DFT results

PbCdSe2 [Pmn21] by PET-MAD-S 1.6 (machine-learned potential) (remark: without LO-TO splitting) => highest zone-center phonon 181 cm⁻¹
tetragonal KCuMoN$_2$ [P$\bar{4}$m2, No. 115], ε_[100] = -1%, uniaxial by vdW-DF2 => density of states within about 0.2 eV of the Fermi level 0.648 states/eV per atom, energy relative to the unstrained cell 0.537 meV/atom, uniaxial stress, positive in tension -1.085 GPa
trigonal Nb$_2$WMoS$_8$ [P3m1, No. 156], +3% (0001) biaxial strain, out-of-plane dimension fixed by r²SCAN+D3(BJ) => mean distance to the nearest neighbour 2.461 Å, shortest distance from Mo to its first shell of neighbours 2.446 Å, longest distance from Mo to its first shell of neighbours 2.448 Å
W4Se5Te3 [P3m1], -3.6% biaxial strain in the (0001) plane by PBE+D3(BJ) => lattice constant a 3.239 Å, lattice constant c 26.67 Å, density 10.37 g/cm³, mean distance to the nearest neighbour 2.568 Å, shortest distance from Se to its first shell of neighbours 2.520 Å, longest distance from Se to its first shell of neighbours 2.530 Å
tetragonal Sr$_2$HfPbO$_6$ [P4/mmm, No. 123] by PBEsol (remark: without LO-TO splitting) => highest zone-center phonon 764 cm⁻¹
Sn2OF2 [C2/m], -1% biaxial strain in the (001) plane by rev-vdW-DF2 => energy relative to the unstrained cell 0.695 meV/atom, mean in-plane stress, positive in tension -0.330 GPa
orthorhombic K$_2$Te$_3$ (potassium tritelluride) [Pnma, No. 62], sheared by +3.6% between the [010] and [001] axes by PBEsol => electron effective mass 0.22 electron masses
NbSi2C3 [P3m1], -1.2% biaxial strain in the (11-20) plane by PET-OMat-S (machine-learned potential) => volume 11.6 Å³ per atom
beta′-ZnAg by r2SCAN => elastic constant C44 63.96 GPa, Poisson's ratio (Hill average) 0.380; vs experiment: C44 54.8 GPa (ultrasonic pulse-echo data of Matsuo 1980)
trigonal ordered Ga$_{0.5}$Al$_{0.5}$P [P3m1, No. 156], P3m1 ordered phase, 50% dissimilar pairs by RPBE => volume 21.6 Å³ per atom
hexagonal NbMoS$_4$ [P$\bar{6}$m2, No. 187], external pressure of 1.5 GPa by PBE+D3(BJ) => lattice constant a 3.208 Å, lattice constant c 11.76 Å, density 5.024 g/cm³, mean distance to the nearest neighbour 2.425 Å, mean distance from the Nb site to its 6 nearest neighbours 2.443 Å
monoclinic ordered Sc$_{0.8}$Al$_{0.2}$N [C2/m, No. 12] by r²SCAN+D3(BJ)-ATM => lowest optical phonon at the zone centre (negative if imaginary) 202.4 cm⁻¹, mean electronic relative permittivity 8.776, long-wavelength refractive index (mean over directions) 2.962
CdZnSSe [P3m1] by PBEsol (remark: without LO-TO splitting) => highest zone-center phonon 279 cm⁻¹
orthorhombic Cu$_2$InAlO$_4$ [Imm2, No. 44], (100) biaxial strain, ε = -3% by PBEsol => energy relative to the unstrained cell 25.90 meV/atom, mean in-plane stress, positive in tension -11.78 GPa
hexagonal zinc(II) selenide, (0001) biaxial strain, ε = +2% by Stillinger-Weber (force field) => energy relative to the unstrained cell 6.550 meV/atom, mean in-plane stress, positive in tension 2.375 GPa
zincblende Si$_{0.5}$Ge$_{0.5}$ by PBEsol (remark: doubtful: it includes the strain energy of another functional's geometry) => energy relative to the P21 structure 2.73 meV/atom
rhombohedral SrLi$_4$CTe [R3m, No. 160], external pressure of 3 GPa by PET-OMat-S (machine-learned potential) => lowest optical phonon at the zone centre (negative if imaginary) 73.54 cm⁻¹
Ba3HfSn2O9 [Cmmm] by PBEsol => density 7.578 g/cm³, mean distance to the nearest neighbour 2.237 Å, lattice constant a 5.847 Å, lattice constant b 17.54 Å, lattice constant c 4.153 Å, mean distance from the Sn site to its 6 nearest neighbours 2.071 Å
tetragonal NaMgAs [P4/nmm, No. 129], (001) biaxial strain, ε = -2.25% by PBEsol => lowest optical phonon at the zone centre (negative if imaginary) 98.08 cm⁻¹
monoclinic Al$_2$SiO$_5$ [C2/c, No. 15] by PBEsol (remark: doubtful: it includes the strain energy of another functional's geometry) => energy relative to the P-1 structure 50.28 meV/atom
ε-Ag$_3$Sn, +1.6% (001) biaxial strain, out-of-plane dimension fixed by PET-OMAD-S (machine-learned potential) => energy relative to the unstrained cell 5.196 meV/atom, mean in-plane stress, positive in tension 2.719 GPa
trigonal SbTaC$_2$ [P3m1, No. 156] by PBE+D3(BJ) => density 7.981 g/cm³, mean distance to the nearest neighbour 2.111 Å, lattice constant a 3.423 Å, lattice constant c 20.10 Å, mean distance from the Sb site to its first shell of neighbours 2.190 Å
antifluorite magnesium plumbide, using the Mg$_2$Sn cell parameters by PBEsol (remark: doubtful) => density of states within about 0.2 eV of the Fermi level 0.079 states/eV per atom
monoclinic ZrO2 [P21/c], -3% biaxial strain in the (001) plane by PBE => longest distance from Zr to its first shell of neighbours 2.323 Å, strain normal to the (001) plane 2.929 %
monoclinic MnCoGeSi [P2$_1$, No. 4], (001) biaxial strain, ε = +1% by MACE-MPA-0 (machine-learned potential) => volume 12.1 Å³ per atom
rhombohedral potassium niobium oxide [R3m, No. 160] by GW (G₀W₀@PBE) => theoretical band gap 3.83 eV
GeBi2Sb2Te7 [P-3m1] by rev-vdW-DF2 => lattice constant a 4.347 Å, lattice constant c 23.76 Å, density 6.948 g/cm³, mean distance to the nearest neighbour 3.060 Å, shortest distance from Bi to its first shell of neighbours 3.075 Å, longest distance from Bi to its first shell of neighbours 3.255 Å
trigonal Al$_3$AsSb$_2$ [P3m1, No. 156] by PBEsol+D3 => elastic constant C33 118.3 GPa, elastic constant C44 27.61 GPa
trigonal ordered Hf$_{1.5}$Ti$_{1.5}$C$_2$ [P3m1, No. 156], external pressure of 12 GPa by PET-OMAD-S (machine-learned potential) => volume 12.7 Å³ per atom
ordered ZrS$_{1.5}$Se$_{0.5}$, 2D sheet, using the Sn$_2$S$_3$Se cell parameters by r2SCAN => electron affinity 5.26 eV
Sr3ZrTi2O9 [P4/mmm], +1.5% biaxial strain in the (001) plane by rigid-ion Morse (force field) => volume 13.2 Å³ per atom
2H-tin(IV) sulfide [P$\bar{3}$m1, No. 164] by PBE+D3 => volume 23.4 Å³ per atom